DFT results

compound, symmetry, case, observed, theory, result
In5Sn3, P4/mmm, -, -, HSE06, DOS near EF (about ±0.4 eV) 0.443 states/eV per atom
tetragonal Zr3Pd2Zn, "P4mm, #99", -, -, r2SCAN+SOC, DOS near EF (about ±0.4 eV) 0.763 states/eV per atom
tetragonal Mg2Pt, "I4/mcm, #140", "(101)-oriented surface, 14.7-Å-thick slab", -, HSE06, calculated VBM–CBM gap 0.00 eV
paramelaconite (Cu4O3), -, -, "ordered moment = 0.46 μB (for Cu, on Cu²⁺, the only magnetic site, by neutron diffraction, on a natural single crystal)", WC, DOS near EF (about ±0.4 eV) 0.454 states/eV per atom; spin polarization near the Fermi level 4.35 %; maximum site-projected spin moment 0.228 μ_B